DFT results

When Hf5 O2 Zn2 Zr1 (#38) is calculated with GGA-PBEsol, the atomic volume is 16.0 Å³/atom.
We ran rev-vdW-DF2 on VPt2S6 (P-3m1) (at 8 GPa) and found that its atomic volume is 16.1 Å³/atom.
When Cu2 In2 S1 Te3 (#5) (uniaxial [001] strain of +1.6%) is calculated with r²SCAN, the strain energy per atom is 0.844 meV atom⁻¹ and the tension-positive uniaxial stress is 0.660 GPa.
We ran GGA-PBEsol on CdTiTeO6 (P-31c) and found that its calculated bandgap is 2.10 eV.
We ran HSE on La1 Sb1 (#123) (remark: doubtful: it relaxed to a cell whose proportions differ from the given one's by over 8%) and found that its atomic volume is 30.1 Å³/atom. In experiments on La1 Sb1 (Fm-3m), the volume is 33.93 Å³/atom (diffraction).
When Al1 Cu1 Te2 (#160) is calculated with GGA-PBEsol, the 589 nm reflectivity is 32.83 %, the real refractive index (589 nm) is 3.559, the optical constant k at λ = 589 nm is 0.638, the real refractive index (193 nm) is 1.326 and the optical constant k at λ = 193 nm is 2.122. In the lab, Al1 Cu1 Te2 (chalcopyrite, I-42d) shows a refractive index of 3.3.
We ran GGA-PBEsol on Co1 H5 La1 (#71) (at 4 GPa) and found that its density of electronic states g(E) within roughly 0.2 eV on either side of the Fermi level is 0.110 states/eV per atom.
We ran rVV10 on C₄H₉NO₄Se (#7) ((001) in-plane biaxial strain of +1.6%, no out-of-plane cell relaxation) (remark: doubtful) and found that its electron effective mass m* is 2.65 m0.
We ran SevenNet-0 (machine-learned potential) on Fe3 Mn2 Ni1 Pt2 (#25) (at 3 GPa) (remark: not the ground state; doubtful: it relaxed to a cell whose proportions differ from the given one's by over 8%) and found that its atomic volume is 12.3 Å³/atom.
We ran MACE-MPA-0 (machine-learned potential) on Mg2 O3 Zn1 (#139) (biaxially strained by +1% in the (100) plane) and found that its atomic volume is 10.0 Å³/atom.
When ScGeIO6 (P312) (on the lattice of ScPbIO6) is calculated with r²SCAN, the 589 nm reflectivity is 15.64 %, the real refractive index (589 nm) is 2.309 and the optical constant k at λ = 193 nm is 1.063.
When In1 La1 Zn1 (#186) is calculated with HSE, the density of electronic states g(E) within roughly 0.2 eV on either side of the Fermi level is 0.104 states/eV per atom.
We ran DFT-LDA on Pt2 Sn3 (#11) and found that its density of electronic states g(E) within roughly 0.2 eV on either side of the Fermi level is 0.375 states/eV per atom.
When Ag1 Au1 Li2 Sb4 (#1) is calculated with GGA-PBEsol, the density of electronic states g(E) within roughly 0.2 eV on either side of the Fermi level is 0.210 states/eV per atom.
When Pt1 Ru2 Zr3 (#123) (biaxially strained by +2% in the (001) plane) is calculated with LAK, the density of electronic states g(E) within roughly 0.2 eV on either side of the Fermi level is 0.714 states/eV per atom.
When Ca2Pt2Hg (Immm) is calculated with r²SCAN, the E_f is -0.88 eV per atom.